DFT results

When Li2GeVO5 [P4/nmm] is calculated with r2SCAN, the atomic volume is 10.6 Å3/atom.

When Bi3SbS6 [P21/m] is calculated with HSE06, the atomic volume is 26.0 Å3/atom.

We ran r2SCAN+rVV10 on SrMg2P2 [P-3m1, trigonal] and found that its atomic volume is 23.0 Å3/atom.

We ran r2SCAN on CaGa2Ge2 [P-3m1, trigonal] and found that its atomic volume is 21.6 Å3/atom.

We ran r2SCAN on Ti4AlSi7 [I-4m2] and found that its atomic volume is 14.4 Å3/atom.

When Pd3Se [Cmcm, orthorhombic] is calculated with r2SCAN, the atomic volume is 16.7 Å3/atom.

When rutile TiO2 [P42/mnm] is calculated with r2SCAN+U+rVV10, the atomic volume is 10.4 Å3/atom. In the lab, TiO2 (P42/mnm) shows a volume of 10.39 Å³/atom (diffraction).

When ScNiRu [Imma, orthorhombic] is calculated with r2SCAN, the atomic volume is 14.8 Å3/atom.